First-principles data

HSE06+D3(BJ) run on Mg4Se3Te (space group Cm), (010) surface, 10.8 Å film finished: calculated band gap = 3.49 eV
r2SCAN meta-GGA run on M'-LuTaO₄(010), 5.4 Å thick film finished: calculated band gap = 5.19 eV
HSE06@PBE run on Janus SnSSe (space group P3m1), sheet, 2 layers finished: calculated band gap = 1.46 eV; vs experiment: SnSSe (alloy, P-3m1): band gap = 1.59 eV (nanostructure, diffuse reflectance)
PBE+D3(BJ) run on Zn₃SSe₂ (space group Cmc2₁) finished: calculated band gap = 1.69 eV
HSE06@PBE run on Rb2MgZnF6 (space group P4/mmm) finished: calculated band gap = 7.09 eV
HSE06@PBE run on BiSbSe₃(100) (space group Pnma), 11.6 Å thick film finished: calculated band gap = 1.41 eV
DFT (PBE) run on Rh, thin (112̄0)-oriented layer, roughly 8 Å in thickness, outermost Rh sites occupied by Pd finished: calculated band gap = 0.00 eV
r²SCAN+D4 run on ordered Zn₀.₅Cd₀.₅Te (space group Fdd2) finished: calculated band gap = 1.52 eV